Task: estimate the r2SCAN result for C4NiSc3 (Immm, #71).
Answer: ⟨ε_2^inter⟩ (λ = 800–2500 nm) 25.4, spectrally averaged (700–1350 nm) volume-normalised absorption of a small nanosphere in water 7.4 μm² per μm³ and spectrally averaged (400–700 nm) volume-normalised absorption of a small nanosphere in water 16.3 μm² per μm³

Task: estimate the phonons alone in r2SCAN, at 300 K result for Ga3La2Pt4 (Cmce, #64).
Answer: electronic mean free path ℓ at T = 300 K calculated with r²SCAN 2.0 nm

Q: What does HSE06 with independent particles, at 589 nm give for Ca3SbBO3 (P63/mmc) (wavelength: 589)?
A: The refractive index n at 589 nm from the HSE06 band structure (below the direct band gap) is 2.40 and the HSE06 birefringence at 589 nm (if below the direct band gap) is 0.094.

Task: estimate the r2SCAN result for As3S4Y8 (C2/m, #12).
Answer: formation enthalpy -1.9 eV/atom

Task: estimate the r2SCAN with the coupling to phonons result for AgRh2 (P-3m1, #164).
Answer: γ (r2SCAN, with SOC correction if any) 9.25 mJ/(mol K²)

Q: What does HSE06 give for Cd2HgSeTe2 (I-4m2, #119)?
A: The calculated electronic band gap is 0.8 eV.

Task: estimate the r2SCAN result for Bi4Pr2Zn (P-4m2, #115).
Answer: formation enthalpy -0.7 eV/atom

Task: estimate the phonons at Γ and the response to a field (r2SCAN+rVV10) result for LiGaSe2 (I-42d).
Answer: total (electronic + ionic) dielectric constant passed to AMSET 8.0 and effective PO phonon energy ħω_PO 35 meV

When Li2SnS3 (C2/c) is measured, the volume is 18.06 Å³/atom (296 K, diffraction).
Task: estimate the r2SCAN result for Li2SnS3 (C2/c).
Answer: volume per atom 18 Å3/atom

Q: What does r2SCAN, averaged at 300 K, over all directions give for BaTi4O9 (Pmmn)?
A: The direction-averaged hole mass is 5.91 m_0.

Q: What does r2SCAN give for the (100) surface of CaPdGe2 (Cmcm)?
A: The E_vac − E_F is 3.7 eV.

Q: What does r2SCAN+rVV10 give for Sn(SeO4)2 (tin(IV) selenate) (C2/c, #15)?
A: The G-modulus is 15 GPa and the elastic modulus (E) is 37 GPa.

Task: estimate the r2SCAN result for Nb4Cu3 (P6/mmm).
Answer: volume per atom 15 Å3/atom

Q: What does HSEsol give for Cd2Hg2Se5Zn (C2, #5)?
A: The volume per atom is 27 Å3/atom.

Task: estimate the r2SCAN result for the (11-20) surface plane of In2Li5Mg (R-3m, #166).
Answer: E_vac − E_F 3.7 eV

Q: What does r2SCAN+rVV10 give for Fe2Zn (P-3m1, #164)?
A: The G-modulus is 67 GPa and the elastic modulus (E) is 174 GPa.

Task: estimate the r2SCAN result for Hf2S (dihafnium sulfide) (P63/mmc, #194).
Answer: volume per atom 19 Å3/atom

Task: estimate the an independent-particle absorption spectrum (r2SCAN, shifted to HSE06's gap) result for Cs2Se (cesium selenide) (Pnma, #62).
Answer: calculated optical absorption edge minus bandgap 0.37 eV

Task: estimate the HSE06 result for Cu2SiTe3 (Cc, #9).
Answer: calculated electronic band gap 0.9 eV

Task: estimate the r2SCAN result for chalcopyrite As2BeSn.
Answer: lattice thermal conductivity along the a axis at 300 K from the Boltzmann transport equation with r2SCAN 26.61 W/mK, κ_L along b at 300 K (r2SCAN, phonon BTE) 26.61 W/mK, c-axis κ_lat at 300 K from first-principles Boltzmann transport (r²SCAN) 23.97 W/mK, κ-weighted median phonon MFP (r2SCAN, BTE, 300 K) 234.3 nm, isotropic average of the lattice thermal conductivity tensor at 300 K without isotopic disorder (phonon Boltzmann equation, r2SCAN meta-GGA) 27.55 W/mK and four-phonon contribution to the total scattering rate of heat-carrying phonons at 300 K (BTE, r2SCAN) 7.5 %

Q: What does G0W0@r2SCAN (with r2SCAN's spin-orbit coupling added) give for ThTa2O7 (C2/m)?
A: The calculated minimum direct band gap (G0W0+SOC) is 4.57 eV and the calculated ΔE_g (direct minus fundamental, SOC-corrected G0W0) is 0.00 eV.

Task: estimate the optB86b-vdW result for GaPSZn (R3m, #160).
Answer: volume per atom 20 Å3/atom

Q: What does r2SCAN, at 300 K with vibrations give for Ga2La2Si3 (C2/m, #12)?
A: The r2SCAN volume at 300 K including vibrational effects is 23.17 Å3/atom.

Task: estimate the HSE06 result for O8SnTi3 (Cmmm, #65).
Answer: calculated smallest direct gap 3.36 eV and calculated electronic band gap E_g with SOC included 3.36 eV

Task: estimate the r2SCAN result for ordered Sr0.2Ca0.8O (C2/m, #12).
Answer: mass per unit volume 3.77 g/cm³, decomposition energy (negative if stable) 21 meV per atom and atomization energy per atom 5.58 eV/atom

Task: estimate the G0W0@r2SCAN (with r2SCAN's spin-orbit coupling added) result for Al2BaTe4 (P4/nbm, #125).
Answer: calculated minimum direct band gap (G0W0+SOC) 2.63 eV and calculated ΔE_g (direct minus fundamental, SOC-corrected G0W0) 0.00 eV

Task: estimate the r2SCAN result for Mo7Ti (P4/mmm, #123).
Answer: magnetization M 0.0 Bohr magnetons per atom

Q: What does r2SCAN give for Al6Gd2RhSi4 (R-3m, #166)?
A: The volume per atom is 19 Å3/atom.

Task: estimate the HSE06 result for coloradoite (mercury telluride) (temperature: 300).
Answer: relative contribution of four-phonon processes to the scattering of heat-carrying modes at 300 K, from the Boltzmann transport equation with HSE06 60.5 % and MFP below which phonons contribute 50% of κ_lat at 300 K (HSE06, BTE) 138.1 nm

Task: estimate the HSE06 result for AgIn3Sb2Te2 (P-4m2, #115).
Answer: calculated smallest direct gap 0.44 eV

Q: What does strained cells' levels (r2SCAN, without spin-orbit coupling) give for AlCuHg2Te4 (I-4, #82) (temperature: 900, bands: hse06, carriers: electrons, doping: 19)?
A: The conduction-band deformation potential is 6.2 eV.

Q: What does r2SCAN give for CrHf4N5 (R-3m, #166)?
A: The maximum on-site magnetic moment is 2.19 μ_B, the net magnetization is 0.25 T, the abs((N_↑ − N_↓)/(N_↑ + N_↓)) at E_F is 16 % and the ferromagnetic stabilization energy relative to the lowest competing magnetic order is 4 meV per magnetic atom.